DFT results

In the lab, CuMgSn (F-43m) shows a volume of 20.09 Å³/atom (diffraction). half-Heusler CuMgSn was studied in LDA, where its mean atomic volume equals 18.7 Å^3/atom.
Within PET-OMat-S (machine-learned potential), SnSi3 (P3m1) (-1.6% biaxial strain in the (0001) plane) is found to have a mean atomic volume of 23.3 Å^3/atom.
Experiment gives unstrained As2Fe (Pnnm) a volume of 15.24 Å³/atom (diffraction). Within PBEsol, löllingite (As$_{2}$Fe) (+1.5% [100] uniaxial strain) is found to have a mean atomic volume of 14.8 Å^3/atom.
CsCl-type CaPd was studied in PET-OMat-S (machine-learned potential), where its mean atomic volume equals 22.2 Å^3/atom.
Within PBEsol, BaP$_{2}$Ru$_{2}$ (No. 139) is found to have a mean atomic volume of 19.2 Å^3/atom.
In the lab, unstrained GaLi (Fd-3m) shows a volume of 14.67 Å³/atom (diffraction). GaLi (No. 227) (-1% (001) biaxial strain) was studied in MACE-MPA-0 (machine-learned potential), where its mean atomic volume equals 15.1 Å^3/atom.
As measured, Ta2C (P-3m1) has a volume of 13.77 Å³/atom (293 K, diffraction). Within PBE, alpha-Ta2C (P-3m1) is found to have a mean atomic volume of 14.0 Å^3/atom.
As measured, Rb2Se (Fm-3m) at ambient pressure has a volume of 42.97 Å³/atom (diffraction). antifluorite Rb$_{2}$Se (at 0.5 gigapascals) was studied in PBEsol, where its mean atomic volume equals 40.6 Å^3/atom.
When AuV3 (Pm-3m) is measured, the volume is 15.57 Å³/atom (diffraction). A15 AuV$_{3}$ was studied in r2SCAN, where its mean atomic volume equals 14.2 Å^3/atom.
When Cu2HgI4 (P-42m) is measured, the volume is 32.40 Å³/atom (diffraction). Within LDA, Cu$_{2}$HgI$_{4}$ (No. 111) is found to have a mean atomic volume of 29.7 Å^3/atom.
As measured, BeO (P63mc) has a volume of 6.90 Å³/atom (diffraction). Within PBE, wurtzite BeO is found to have a mean atomic volume of 7.0 Å^3/atom.
When AsSc (Fm-3m) at ambient pressure is measured, the volume is 20.39 Å³/atom (diffraction). NaCl-type AsSc (at 10 gigapascals) was studied in PBEsol, where its mean atomic volume equals 18.2 Å^3/atom.